Formula & Symmetry & System & expt. & Method & Result \\
\hline
PdNi2AgIn2 & Cmmm, orthorhombic & - & - & rMS-RPBEl & average DOS within approximately ±0.2 eV of the Fermi level 0.625 states/eV per atom \\
RbCd4P2Bi & R-3m, rhombohedral & - & - & DFT-PBEsol & average DOS within approximately ±0.2 eV of the Fermi level 0.146 states/eV per atom \\
Hf3IrAl3Si2 & P-62m, hexagonal & - & - & SCAN+rVV10 & average DOS within approximately ±0.2 eV of the Fermi level 0.608 states/eV per atom \\
Lu2In & P6_3/mmc, hexagonal & - & - & PBEsol+U & average DOS within approximately ±0.2 eV of the Fermi level 1.139 states/eV per atom \\
Ca2Cu2In & Immm, orthorhombic & on the lattice of Ba2Cu2In & - & DFT-PBEsol & average DOS within approximately ±0.2 eV of the Fermi level 0.489 states/eV per atom \\
Heusler ZrPd2Al & Fm-3m & +2% biaxial strain in the (001) plane & - & DFT-r2SCAN & average DOS within approximately ±0.2 eV of the Fermi level 0.645 states/eV per atom; mean Fermi speed 4.088 10⁵ m/s; strain energy 4.359 meV atom⁻¹; average in-plane stress (tensile positive) 2.423 GPa \\
PtSi4C4Sn & P3m1, trigonal & +1.5% biaxial strain in the (11-20) plane & - & DFT-r2SCAN & average DOS within approximately ±0.2 eV of the Fermi level 0.134 states/eV per atom; strain energy 7.039 meV atom⁻¹; average in-plane stress (tensile positive) 5.986 GPa \\
FeAl (iron monoaluminide) & Imma, orthorhombic & +3% biaxial strain in the (001) plane & unstrained FeAl (Pm-3m): ordered moment 0 μB (for Fe) & r2SCAN+SOC & average DOS within approximately ±0.2 eV of the Fermi level 0.543 states/eV per atom; maximum spin magnetic moment on a single atom 2.468 μB; maximum absolute site-resolved orbital moment m_orb 0.053 μB \\
Li3Ga & Fm-3m, cubic & - & - & DFT-HSE06 & average DOS within approximately ±0.2 eV of the Fermi level 0.340 states/eV per atom; mean Fermi speed 9.533 10⁵ m/s \\
Ga2TeSe & R-3m, rhombohedral & - & - & DFT-r2SCAN & average DOS within approximately ±0.2 eV of the Fermi level 0.408 states/eV per atom; mean Fermi speed 9.361 10⁵ m/s; in-plane Drude plasma frequency 7.390 eV; ωp ∥ c 7.283 eV; in-plane ρ0 × λ (⊥ c) 10.04 10⁻¹⁶ Ω m²; ρλ along the c-axis 10.42 10⁻¹⁶ Ω m² \\
HfZr3Cu2 & P4mm, tetragonal & - & - & vdW-DF3-opt1 & average DOS within approximately ±0.2 eV of the Fermi level 0.600 states/eV per atom \\
Ge (germanium) & I4/mmm, tetragonal & - & - & DFT-HSE06 & average DOS within approximately ±0.2 eV of the Fermi level 0.401 states/eV per atom; mean Fermi speed 18.21 10⁵ m/s \\
TiRu2 & Cmcm, orthorhombic & - & - & DFT (LDA) & average DOS within approximately ±0.2 eV of the Fermi level 1.172 states/eV per atom \\
Sc2RhZn & P4/mmm & - & - & DFT-HSE06 & average DOS within approximately ±0.2 eV of the Fermi level 0.299 states/eV per atom \\
Sc5Co4Ni & P4/mmm, tetragonal & - & - & r2SCAN+rVV10 & average DOS within approximately ±0.2 eV of the Fermi level 0.381 states/eV per atom; spin polarization around the Fermi energy 28.30 %; maximum spin magnetic moment on a single atom 1.119 μB \\
In5AsSb4 & R3m, rhombohedral & - & - & DFT-r2SCAN & average DOS within approximately ±0.2 eV of the Fermi level 0.038 states/eV per atom \\